Calculated properties

## aluminum antimonide
at 0 K, r²SCAN results
largest component of the clamped Pockels tensor: 2.21 pm/V
maximum clamped electro-optic figure of merit n³r: 71.9 pm/V
clamped (n³r/ε)_max with ε along the field: 6.24 pm/V

## Cl$_6$In$_2$Zr (Fm$\bar{3}$m)
r²SCAN+rVV10 results
theoretical density: 3.63 g/cm³
E$_{hull}$ (compound itself excluded from the hull): -43 meV per atom
cohesive energy: 3.82 eV atom⁻¹

## NiPt$_2$Zr (I4/mmm)
DFT-r2SCAN results
ρ(300 K): 15.1 μΩ-cm

## PtSr (P6$_3$/mmc)
DFT-r2SCAN results
cell volume per atom: 27.5 Å³/atom

## S$_3$Sn$_2$Tl$_2$ (C2/c)
r²SCAN+rVV10 results
magnetic moment per atom: 0.00 μB per atom

## Al$_2$B$_4$MoTc$_3$ (Amm2)
time-dependent LDA results
TDDFT principal electron energy-loss peak position: 24.1 eV

## GeLi$_2$O$_6$Te (R3)
DFT-HSE06 results
cell volume per atom: 9.3 Å³/atom

## CaPd5P (P4/mmm)
DFT-r2SCAN results
theoretical density: 8.88 g/cm³
E$_{hull}$ (compound itself excluded from the hull): 51 meV per atom
cohesive energy: 4.33 eV atom⁻¹
DOS(E$_F$): 0.22 per eV per atom

## bismuth triborate (C2)
DFT-HSE06 results
high-frequency relative permittivity: 2.50
lowest optical phonon frequency at Γ: 20 1/cm
maximum zone-center phonon frequency with LO-TO splitting: 1538 1/cm
measured: BiB3O6 (monoclinic, C2): electronic permittivity = 2.9 (single crystal, along b, 300 K, polarized IR reflectivity)

## Bi$_2$Pt$_2$RhTe$_2$ (R3m)
r²SCAN+rVV10 results
theoretical density: 11.48 g/cm³
cohesive energy: 4.25 eV atom⁻¹
DOS(E$_F$): 0.452 per eV per atom

## Ga$_2$GeN$_4$Zn (Pmn2$_1$)
r²SCAN+rVV10 results
heat of formation: -0.56 eV atom⁻¹

## KNbMoO6 (Cc)
DFT-r2SCAN results
cell volume per atom: 16.1 Å³/atom

## ORb$_6$Se$_2$ (P$\bar{3}$)
the Bethe-Salpeter equation (on r²SCAN's bands) results
Bethe-Salpeter binding energy E$_b$ of the first singlet exciton: 0.579 eV
energy separation from S$_1$ to the first bright excitonic state: 0.000 meV
total oscillator strength of the first bright excitonic transition: 0.23 per nm³
oscillator strength f of the lowest-energy bright exciton, maximized over light polarization: 0.3 per nm³
exciton singlet–triplet splitting: 38.8 meV

## BaGa$_3$Pt (I4mm)
r²SCAN+rVV10, from the optical spectrum results
intraband plasma frequency: 5.18 eV

## schafarzikite-type MgO$_4$Sb$_2$
DFT-r2SCAN results
high-frequency dielectric constant ε$_∞$ (r2SCAN): 4.28

## SbSe$_2$Tl (R$\bar{3}$m)
DFT-r2SCAN results
theoretical density: 6.97 g/cm³
E$_{hull}$ (compound itself excluded from the hull): 15 meV per atom
cohesive energy: 2.81 eV atom⁻¹

## BeF$_4$OSn$_2$ (C2/m)
r²SCAN+rVV10 results
heat of formation: -2.57 eV atom⁻¹

## Cu$_3$SiSr (P4/nmm)
DFT-r2SCAN results
magnetic moment per atom: 0.00 μB per atom

## LiO$_2$Tl (Fd$\bar{3}$m)
DFT-r2SCAN results
high-frequency relative permittivity: 4.91
lowest optic-mode frequency ω$_{opt}$,min: -119 1/cm
maximum zone-center phonon frequency with LO-TO splitting: 488 1/cm

## double perovskite In$_2$MnNiO$_6$
r²SCAN+U results
CBM effective mass: 1.57 m0

## ZrSn(BO3)2 (R-3)
DD-r²SCANH with spin-orbit coupling results
energy by which the lowest direct gap exceeds the band gap with the DD-r2SCANH functional: 0.04 eV

## cesium dibromochloride (Pmn2$_1$)
r²SCAN+rVV10 results
computed bandgap: 2.59 eV

## BaSnGe3O9 (P-6c2)
DFT-r2SCAN results
theoretical density: 4.79 g/cm³
E$_{hull}$ (compound itself excluded from the hull): 7 meV per atom
cohesive energy: 5.13 eV atom⁻¹

## zinc-blende CuCl (F-43m), temperature: 600, doping: 21
a constant relaxation time in r²SCAN with spin-orbit coupling results
p-type Seebeck coefficient S (CRTA, p = 10²¹ cm⁻³, T = 600 K): 194 μV/K